crystal & symmetry & system & method & remark & result & measured \\
\hline
BeNa2SiSe4 & I-4 & - & r2SCAN & - & one-third of the trace of the high-frequency dielectric tensor 4.798; orientationally averaged refractive index in the long-wavelength limit 2.190; Δn (n_e − n_o) -0.012 & - \\
Ba2TiPdO6 & Fm-3m & - & r2SCAN & without LO-TO splitting & maximum zone-center phonon frequency (no LO-TO splitting) 716 cm^-1 & - \\
ScInWO6 & P-31c & - & PBEsol & - & heat of formation -2.43 eV atom⁻¹ & - \\
ordered MoOI0.5Br1.5 & P1 & - & r²SCAN+rVV10 & - & ρ 5.285 g cm⁻³; mean distance to the closest neighbouring atom 2.265 angstrom; unit-cell parameter a 3.768 angstrom; unit cell dimension b 7.150 angstrom; c lattice constant 7.402 angstrom; mean distance d_avg of the 2 nearest atoms from the Mo site 1.884 angstrom & - \\
Nb3CrC4 & Pm-3m & -1% biaxial strain in the (001) plane & AM05 & - & volume per atom 10.5 Å^3/atom & - \\
ordered W0.75Mo0.25S0.5Se1.5 & P3m1 & +1.5% biaxial strain in (0001), no Poisson relaxation & PET-OMat-S+D3(BJ) (machine-learned potential) & without LO-TO splitting & maximum zone-center phonon frequency (no LO-TO splitting) 410 cm^-1 & - \\
HfZrO4 & P21/m & - & PBEsol & without LO-TO splitting & maximum zone-center phonon frequency (no LO-TO splitting) 689 cm^-1 & - \\
cubic CdS & F-43m & (110)-plane biaxial strain: +0.5% & r2SCAN & without LO-TO splitting & maximum zone-center phonon frequency (no LO-TO splitting) 228 cm^-1 & CdS (F-43m): highest zone-centre phonon 246 cm⁻¹ (film, 4.1 nm, 100 K, in situ resonant Raman) \\
Nb2MoO8 & P1 & +2.4% biaxial strain in the (001) plane, other dimensions held & EV93 & - & theoretical min. direct gap 2.689 eV & - \\
Hf2AlC & R3m & - & HSE06 & without LO-TO splitting & maximum zone-center phonon frequency (no LO-TO splitting) 619 cm^-1 & - \\
In2HfBr2I4 & C2/m & - & PBEsol & - & heat of formation -0.99 eV atom⁻¹ & - \\
PbSnSSe & R3m & [1-100] axis strained uniaxially by -0.8% & r2SCAN & - & volume per atom 27.1 Å^3/atom & - \\
vacancy-ordered double perovskite Cs2HfBr6 & Fm-3m & started as Fm-3m & PBEsol & without LO-TO splitting & maximum zone-center phonon frequency (no LO-TO splitting) 198 cm^-1 & - \\
TiS2 & R-3m & using the HfS2 cell parameters & HSE06+D3(BJ) & - & theoretical min. direct gap 1.298 eV & - \\
ordered TlI0.5Cl0.5 & Amm2 & (001)-plane biaxial strain: +1% & RS-DDH & - & theoretical min. direct gap 2.668 eV & - \\
Ge3Sb2S6 & R3m & - & r²SCAN+rVV10 & - & volume per atom 22.3 Å^3/atom & - \\
CaReF6 & R-3m & on the lattice of SrReF6 & LDA+SOC & - & net magnetization 0.35 μB/atom & - \\
CaMg2Ag2 & I4/mmm & +2% biaxial strain in the (100) plane & r2SCAN & - & c lattice constant 12.81 angstrom; ρ 4.305 g cm⁻³; mean distance to the closest neighbouring atom 2.887 angstrom; shortest Ag–neighbor distance in the first coordination shell 2.738 angstrom; first-shell Ag bond distance (max.) 2.824 angstrom & - \\
CoPt3Si8 & Cmmm & - & optB86b-vdW & - & heat of formation -0.42 eV atom⁻¹ & - \\
In4Sb3Bi & P-43m & (001)-plane biaxial strain: +1.5% & MACE-MPA-0 (machine-learned potential) & - & E_strain 2.039 meV atom⁻¹; average in-plane normal stress (+ tensile, − compressive) 0.589 GPa & - \\
Ti3Pd5 & P4/mmm & - & HSE06 & - & theoretical band gap 0.00 eV & - \\
Mg2BeHgZn2Te4S2 & P1 & - & PBEsol & - & harmonic average of the effective mass of holes over crystal directions 0.283 m_e; G_H 20.82 GPa; E_VRH 54.98 GPa; highest zone-center phonon frequency of the computed cell 515.6 cm^-1; formation energy referenced to the C2 phases of Mg2BeHgZn2Te6 and Mg2BeHgZn2S6 10.06 meV atom⁻¹; Poisson's ratio (Hill) 0.320 & - \\
ScZr2ZnCu2Al3 & Amm2 & - & PBEsol & - & compression modulus 116 GPa & - \\
Sc6Sn2N & Fm-3m & - & r2SCAN & - & volume per atom 20.1 Å^3/atom & - \\